## K2Hf2O5 (C2/m)
B3LYP results
computed minimum direct energy gap: 5.502 eV
50th-percentile optical transition energy: 11.16 eV

## ZrS2 (P63mc), +1% biaxial strain in the (0001) plane, other dimensions held
r2SCAN+rVV10 results
computed minimum direct energy gap: 1.787 eV

## Ta2O5 (Pmmn), +1% uniaxial strain along [100]
LC-ωPBE results
computed minimum direct energy gap: 9.390 eV
lab value: unstrained Ta2O5 (Amm2): band gap = 4.0 eV (powder, diffuse reflectance)

## C14H8N2 (P21)
HSE06+D3(BJ) results
remark: doubtful: this method may have relaxed the cell to another structure than the given one
computed minimum direct energy gap: 3.578 eV
hole effective mass mh* harmonically averaged over directions: 3.041 mₑ

## Ca2MoO5 (C2), -1.5% biaxial strain in the (001) plane
PBEsol results
computed minimum direct energy gap: 3.100 eV

## p-chloranil (C6Cl4O2), +4.5% biaxial strain in the (001) plane, other dimensions held
r2SCAN+D3(BJ) results
computed minimum direct energy gap: 1.715 eV

## C5H4N2O3S2 (P-1), at 2 GPa
HISS results
computed minimum direct energy gap: 3.612 eV
hole effective mass mh* harmonically averaged over directions: 1.562 mₑ

## In2Al3PAs4 (Imm2)
HSE06 results
computed minimum direct energy gap: 1.929 eV

## ZnSb2O6 (C2/m), on the lattice of ZnV2O6
PBEsol results
computed minimum direct energy gap: 1.178 eV
lab value: unstrained ZnSb2O6 (tri-rutile, P42/mnm): band gap = 3.38 eV (single crystal, optical absorption)

## Bi3SbV4O16 (P2)
PBEsol results
computed minimum direct energy gap: 1.940 eV

## hexagonal Ge2Bi2Te5 (P-3m1)
GW (G₀W₀@PBEsol) results
computed minimum direct energy gap: 0.882 eV

## BiSbO4 (I41/amd)
r2SCAN results
computed minimum direct energy gap: 2.834 eV

## Cu4P3Te4 (P-1)
HSE06 results
computed minimum direct energy gap: 1.365 eV

## Ca2Hf2S3O3 (Fmm2)
HSE06 results
computed minimum direct energy gap: 2.575 eV
hole effective mass mh* harmonically averaged over directions: 0.714 mₑ

## YIn5AlN7 (R3m), +2% biaxial strain in the (0001) plane
HSE06 results
computed minimum direct energy gap: 1.556 eV

## CSe2 (P42/mnm)
B1WC results
computed minimum direct energy gap: 3.429 eV